Computed values

With r2SCAN, we obtain for scheelite-type calcium molybdate (remark: the highest polar mode's) a transverse optical phonon frequency at the Γ point of 797 cm-1.
With revTPSS, we obtain for ThSi2-type BaGe2 (space group I41/amd) an a of 4.746 Å and a unit cell dimension c of 14.668 Å. Experimentally, it has a = 4.769, c = 14.737 Å.
Calculations on orthorhombic tin selenide (space group Pnma) with BLYP (remark: it relaxed far from the starting structure) yield an ε_inf of 8.53. In the lab, SnSe (Pnma) shows an electronic permittivity of 16 (single crystal, along c, 295 K, far-infrared reflectance).
Calculations on Sc5Pb3 (space group P6_3/mcm) with SCAN yield a magnetic moment of 0.00 μ_B/atom.
Calculations on BaSm2ZnO5 (space group Pnma) with r²SCAN+rVV10 yield a static dielectric constant ε_0 of 20.2. In experiments on it, the static permittivity is 18.5 (ceramic, microwave frequency (GHz)).
Calculations on Ni2Mo3O8 (space group P6_3mc) with rVV10 yield a spin magnetic moment of Ni of 1.51 Bohr magnetons. When it is measured, the ordered moment is 1.47 μB (hexagonal, polar honeycomb M2Mo3O8 type, single crystal, for Ni, 2 K, single-crystal neutron diffraction).
Calculations on PrNi5 (space group P6/mmm) with r²SCAN+D4 yield a longitudinal acoustic velocity (v_L) of 5.34 km s⁻¹, a transverse sound speed c_T of 2.82 km s⁻¹ and a Debye characteristic temperature of 391 K. In the lab, it shows a Debye temperature of 230 K (hexagonal).
Calculations on filled skutterudite CeRu4Sb12 with r²SCAN+D3 yield a shear modulus (isotropic average) of 61.1 GPa, an isotropic modulus of elasticity E of 154 GPa, an isotropic Poisson ratio ν of 0.262, an elastic modulus C11 of 219 GPa, an elastic modulus C12 of 52.5 GPa and an elastic modulus C13 of 52.5 GPa. As measured, CeRu4Sb12 (Im-3) has a C11 of 152 GPa (filled skutterudite, single crystal, 77 K, ultrasonic phase comparison).
With PBE, we obtain for phosphoric acid (space group P2_1/c) a formation energy from the elements of -1.52 eV per atom. Experiment gives it a formation enthalpy of -1279 kJ/mol (single crystal, 298.15 K, relative to white phosphorus).
Calculations on lithium trivanadate (space group P2_1/m) with r²SCANh (remark: the highest polar mode's) yield a transverse optical phonon frequency at the Γ point of 1079 cm-1.
With LAK, we obtain for K2Mn(SO4)2·2H2O (space group P-1) a spin magnetic moment of Mn of 4.28 Bohr magnetons.
With HSE06, we obtain for β-GeS2 (space group P21/c) (remark: it relaxed far from the starting structure) a volume per atom of 31.2 A^3/atom. Experiment gives GeS2 (P21/c) a volume of 25.78 Å³/atom (diffraction).
Calculations on tetragonal ADA (ammonium dihydrogen arsenate) with AM05 yield a theoretical minimum vertical gap between the valence and conduction bands of 4.61 eV.
Calculations on monoclinic nickel diphosphide (space group C2/c) with vdW-DF2 yield a formation energy from the elements of -0.30 eV per atom. As measured, it has a formation enthalpy of -40 kcal/mol (298 K).
With BEEF-vdW, we obtain for tungsten an elastic modulus C33 of 518 GPa, an elastic modulus C44 of 149 GPa and an elastic modulus C66 of 149 GPa. Experiment gives it a C44 of 160.6 GPa (single crystal, 300 K).
Calculations on rutile iridium oxide with B3LYP yield a spin magnetic moment of Ir of 0.11 Bohr magnetons.
With LDA, we obtain for zinc-blende CdTe (space group F-43m) an ε_inf of 9.29. As measured, it has an electronic permittivity of 7.13.
Calculations on pyrite-type nickel diselenide with PBE yield an a of 5.940 Å. Experimentally, it has a = 5.951 Å (pyrite).
Calculations on MnP-type palladium monogermanide (space group Pnma) with r²SCAN+D4 yield an a of 5.748 Å, a lattice parameter b of 3.558 Å and a unit cell dimension c of 6.252 Å. Experiment gives it a = 5.782, b = 3.481, c = 6.259 Å (diffraction, on the paper's own axes).
With HSEsol, we obtain for wolframite indium tantalate (space group P2/c) a formation energy from the elements of -2.52 eV per atom.
With AM05, we obtain for Sc5Ge3 (space group P63/mcm) a volume per atom of 19.6 A^3/atom.
Calculations on chromium gallium carbide (space group P6_3/mmc) with PBEsol yield a spin magnetic moment of Cr of 0.26 Bohr magnetons.
Calculations on Cu2Sb-type dimanganese antimonide with r²SCAN+D4 yield a volume per atom of 18.4 A^3/atom. In the lab, Mn2Sb (P4/nmm) shows a volume of 18.17 Å³/atom (diffraction).
Calculations on Cd4P2I3 (space group Pbca) with PBE yield a formation energy from the elements of -0.35 eV per atom.
With revPBE+D3, we obtain for rutile manganese(II) fluoride (remark: D3 may have made this false) a theoretical band gap of 2.48 eV. Measurements on MnF2 (P42/mnm) find a band gap of 9.0 eV (rutile).
Calculations on Y5Sn3 (space group P6_3/mcm) with revPBE+D3 yield an a of 8.866 Å and a unit cell dimension c of 6.447 Å. Experiment gives it a = 8.902, c = 6.536 Å (precipitate in Ti alloy).
Calculations on ZnB12O14(OH)10 (space group P2_1/c) with HSEsol yield a formation energy from the elements of -2.10 eV per atom.
With vdW-DF2, we obtain for tellurium tetrachloride (space group C2/c) a formation energy from the elements of -0.78 eV per atom. Experiment gives it a formation enthalpy of -77.2 kcal/mol, or -0.67 eV/atom (298 K).
Calculations on bixbyite indium oxide (space group Ia-3) with LDA yield an a of 10.061 Å. When it is measured, a = 10.118 Å (bulk).
With r²SCAN+U, we obtain for NaFeO2 (space group Pna21) an a of 5.693 Å, a lattice parameter b of 7.106 Å and a unit cell dimension c of 5.373 Å. In the lab, NaFeO2 (Pna21) shows a = 5.672, b = 7.136, c = 5.377 Å (diffraction, on the paper's own axes).
With r²SCANh, we obtain for ilmenite-type magnesium titanate a shear modulus (isotropic average) of 98.3 GPa, an isotropic modulus of elasticity E of 250 GPa, an isotropic Poisson ratio ν of 0.274, an elastic modulus C11 of 356 GPa, an elastic modulus C12 of 150 GPa and an elastic modulus C13 of 93.5 GPa.
Calculations on SrBi2Nb2O9 (space group Cmc21) with r²SCAN+D3 (remark: the highest polar mode's) yield a transverse optical phonon frequency at the Γ point of 894 cm-1.